Simulation summary

monoclinic ZnInAlTe$_{4}$ in P2/m, No. 10 | AMSET (on HSE06's bands) | photodiode electron mobility μ$_{n}$ 45.2 cm² V⁻¹ s⁻¹ | hole mobility in the photodiode 29.4 cm² V⁻¹ s⁻¹
orthorhombic Hf$_{2}$O in Pnnm, No. 58 | r2SCAN | ρ$_{ph}$(300 K) along the most conductive axis 20.70 uOhm cm
monoclinic (C$_{2}$SF$_{7}$)(AsF$_{6}$) in P2$_{1}$/c, No. 14 | HSE06+D3 | net magnetization 0.00 μB per atom
chalcopyrite-type ZnGeP$_{2}$ | r2SCAN | Debye-averaged speed of sound 4.00 km s⁻¹ | highest acoustic velocity v$_{max}$ over all propagation directions 6.54 km s⁻¹ | lowest elastic wave velocity along any direction 3.01 km s⁻¹ | characteristic acoustic impedance of the polycrystalline material 25.6 MRayl | Cahill minimum thermal conductivity κ$_{min}$ at 300 K 0.89 W m-1 K-1
hexagonal ScTaN$_{2}$ in P6$_{3}$/mmc, No. 194 | r2SCAN | volumetric mass density 9.83 g/cm^3 | energy above the convex hull of competing phases -77 meV per atom | cohesive energy 7.26 eV atom⁻¹ | density of states at the Fermi level 0.01 per eV per atom
cubic ScAu$_{2}$Al in Fm$\bar{3}$m, No. 225 | r2SCAN | shear modulus μ 23 GPa | Young's modulus 66 GPa
chalcopyrite BeGeAs$_{2}$ | Boltzmann equation in r2SCAN+rVV10 | relative coherence contribution to the lattice thermal conductivity at 300 K (BTE, r2SCAN) 0.29 % | highest-to-lowest directional ratio of lattice thermal conductivity κ$_{l}$ at 300 K obtained by solving the BTE with r2SCAN force constants 1.04 | lattice contribution to the thermal conductivity along the least conducting axis at 300 K, calculated by solving the BTE with the r²SCAN functional 45.84 W m-1 K-1 | r2SCAN BTE mode-averaged phonon linewidth normalized by frequency at 300 K 0.25 % | average κ$_{lat}$ (r2SCAN+vdW, 300 K) 47.1 W m-1 K-1
cubic LiAg$_{2}$Al in Fm$\bar{3}$m, No. 225 | r2SCAN | enthalpy of formation -0.22 eV atom⁻¹
Sc3Pd7Si4 in C2/m | Meep, on r2SCAN | contrast for dense lines and spaces on the mask 96.3 % | mask's best-focus shift between two pitches 6.3 nm
trigonal KLiTiF$_{6}$ in P312, No. 149 | r2SCAN | net magnetization 0.00 μB per atom
tetragonal Cu$_{2}$BeSiTe$_{4}$ in I$\bar{4}$, No. 82 | HSE06 | calculated E$_{g}$^dir 1.68 eV
rhombohedral Hf$_{4}$C$_{3}$N in R$\bar{3}$m, No. 166 | r2SCAN | r2SCAN plasma frequency 4.70 eV | line resistivity at 8 nm linewidth and 300 K (square cross-section, r2SCAN) 32.5 uOhm cm | ρ$_{ph}$(77 K) from Ziman's formula with r2SCAN 1.18 uOhm cm | Drude mean free time of electrons at 300 K from the r2SCAN functional 16.5 fs | phonon-limited (1/ρ)(dρ/dT) at T = 300 K from r2SCAN 0.489 % per K | ρ$_{max}$/ρ$_{min}$ over crystal directions 1.91
hexagonal BaAu$_{5}$ in P6/mmm, No. 191, (20$\bar{2}$1) surface plane | r2SCAN+rVV10 | electron work function 3.60 eV
orthorhombic CuHgInTe$_{3}$ in C222$_{1}$, No. 20 | HSE06+D3 | enthalpy of formation -0.28 eV atom⁻¹
tetragonal Ba$_{8}$La in I4/mmm, No. 139, (411) surface plane | r2SCAN | E$_{surf}$ 0.36 J m⁻²
monoclinic Hf$_{4}$C$_{2}$N in C2/m, No. 12 | the Boltzmann equation for a metal (on r2SCAN's electron-phonon coupling, with PBEsol's spin-orbit correction) | electron mean free path λ at 300 K (r2SCAN, with any SOC correction) 6.4 nm | resistivity due to phonon scattering at 300 K, calculated with the r2SCAN functional and any correction for spin-orbit interaction 35.19 uOhm cm | 300 K resistivity of 8-nm-wide square nanowires from r2SCAN, corrected for spin-orbit interaction where applicable 53.5 uOhm cm | Drude momentum relaxation time of electrons at 300 K in r2SCAN, with any spin-orbit coupling correction included 12.5 fs | resistivity anisotropy ρ$_{max}$/ρ$_{min}$ (r2SCAN, with any spin-orbit correction) 1.26 | minimum over directions of the phonon-limited resistivity ρ at 300 K (r2SCAN, with SOC correction if any) 31.40 uOhm cm
tetragonal MgBeSi$_{2}$P$_{4}$ in I$\bar{4}$, No. 82 | r2SCAN+rVV10 | enthalpy of formation -0.43 eV atom⁻¹
orthorhombic Ba$_{2}$BiInS$_{5}$ in Cmc2$_{1}$, No. 36 | HSE06 | calculated electronic band gap 2.33 eV; vs experimental value: band gap = 1.55 eV
tetragonal ZrInAl in I4$_{1}$/amd, No. 141, (001) surface plane | r2SCAN+rVV10 | electron work function 4.08 eV
monoclinic NaNb$_{3}$O$_{8}$ in P2$_{1}$/c, No. 14 | HSE06 | volume per atom 12.2 Å³/atom; vs experimental value: NaNb3O8 (Pmmn): volume = 14.05 Å³/atom (diffraction)
cubic GaCr$_{4}$S$_{8}$ in F$\bar{4}$3m, No. 216 | r2SCAN | net magnetization 0.85 μB per atom
monoclinic MgGeO$_{3}$ in P2$_{1}$/c, No. 14 | r2SCAN | shear modulus μ 64 GPa | Young's modulus 164 GPa
tetragonal CsNa$_{2}$AsO$_{4}$ in I$\bar{4}$2m, No. 121 | r2SCAN | volume per atom 16.7 Å³/atom
tetragonal CuHg$_{2}$BS$_{4}$ in I$\bar{4}$, No. 82 | ensemble Monte Carlo (on r2SCAN's valleys corrected by HSE06) | (v$_{peak}$ − v$_{d}$(2E_peak))/v$_{peak}$ for electrons at 600 K 12 % | peak drift velocity v$_{p}$ of electrons at 600 K 0.946 10⁷ cm/s | E-field to attain 90% of max. electron velocity (600 K) 33 kV/cm | MC-simulated electron mobility μ$_{n}$ along the applied field at T = 600 K 320 cm² V⁻¹ s⁻¹ | average energy per electron at 600 K in an electric field of 100 kV/cm 0.478 eV | average electron transit velocity for the first 50 nm traveled in a 100 kV/cm field at 600 K 1.68 10⁷ cm/s
orthorhombic Mg$_{2}$SnSe$_{4}$ in Pnma, No. 62 | r2SCAN+rVV10 | calculated electronic band gap 1.86 eV
monoclinic Cu$_{2}$MgSiSe$_{2}$S$_{2}$ in C2, No. 5 | HSE06 | calculated E$_{g}$^dir 2.48 eV | volumetric mass density 4.07 g/cm^3 | energy above the convex hull of competing phases 8 meV per atom
MgP2 in Pna21 | HSEsol | static dielectric constant 8.2
orthorhombic NaHgIn$_{4}$ in Cmmm, No. 65 | r2SCAN | volume per atom 25.4 Å³/atom
hexagonal Sc$_{5}$Sn$_{3}$ in P6$_{3}$/mcm, No. 193 | r2SCAN | enthalpy of formation -0.75 eV atom⁻¹
rhombohedral Sc$_{2}$O$_{3}$ in R$\bar{3}$c, No. 167, (10$\bar{1}$4) surface plane | r2SCAN | E$_{surf}$ 1.66 J m⁻²
triclinic K$_{2}$Cu$_{3}$Ge$_{4}$SiO$_{14}$ in P$\bar{1}$, No. 2 | r2SCAN+U | net magnetization 0.00 μB per atom
Hg3BeS4 in I-42m | BSE on r2SCAN | X-ray linear dichroism (XLD) at the beryllium K edge 2.27 Mb | BSE core-exciton binding energy of the first Be K-edge peak -1.3 eV